Calculated properties

MACE-MPA-0 (machine-learned potential) run on zincblende gallium(III) arsenide(110) surface, film thickness 16.0 Å finished: γ_surf = 0.57 J/m² [experiment: surface energy = 0.87 J/m² ((110) face, fracture energy, fracture experiments)]
PET-MAD-S 1.6 (machine-learned potential) run on YLuSe2F2 (R-3m), (11-20) surface, 6.1 Å film finished: γ_surf = 0.92 J/m²
PBE run on LaPt2GeSi (P4/nmm) finished: lattice constant a = 4.361 Å, c lattice constant = 10.06 Å
HSE06@PBE run on rutile GeO2 (P42/mnm), (100) surface, 8.9 Å film finished: calculated lowest direct bandgap = 3.965 eV [experiment: bulk GeO2 (rutile, P42/mnm): band gap = 4.68 eV (10 K, optical absorption)]
PBE run on TiGeO4(010) surface (No. 65), film thickness 13.0 Å finished: avg. NN distance rNN = 1.881 Å, z_max − z_min of the slab's atomic positions = 12.51 Å, smallest interatomic separation = 1.814 Å
PBE run on tetragonal BaO2 (I4/mmm), (001) surface, 10.4 Å film finished: γ_surf = 0.22 J/m²
PBEsol run on Al2ScYN4 (No. 166), V_Al^{0} defect, calculated in a cell of 32 atoms finished: average outward movement of the atoms coordinating the defect site = 0.125 Å, maximum displacement of a host atom from its unrelaxed position = 0.141 Å
r2SCAN run on manganese(II) sulfide (MnS) (No. 119), Zn_Mn defect, site fraction 1/16 finished: substitution energy E_sub = 0.43 eV
PBE run on ZnYNaN2(100) surface (No. 107), film thickness 3.5 Å finished: avg. NN distance rNN = 1.959 Å, z_max − z_min of the slab's atomic positions = 3.102 Å, smallest interatomic separation = 1.800 Å
PBE run on NiFeB2 (No. 119) finished: atomic volume = 8.0 Å³/atom
PBE+D3(BJ) run on MoWS2Se2 (No. 8) finished: reciprocal of the direction-averaged inverse hole effective mass = 0.817 m0
PBE run on niningerite (magnesium sulphide), (001) face, film thickness 10.4 Å finished: calculated lowest direct bandgap = 3.212 eV
PET-MAD-S 1.6 (machine-learned potential) run on Zr2Zn (I4/mmm), (100) surface, 8.2 Å film finished: γ_surf = 1.90 J/m²
vdW-DF-C09 run on CdPbTe2 (No. 166), Sb_Pb defect, site fraction 1/7 (remark: doubtful: it includes the strain energy of another functional's geometry) finished: substitution energy E_sub = 0.68 eV
PBEsol run on LaYO3 (P3m1), Zr substituting for Y, 1 in 6 finished: substitution energy E_sub = 2.06 eV
r2SCAN run on Mo3W2(100) surface (No. 12), film thickness 10.5 Å finished: workfunction = 4.09 eV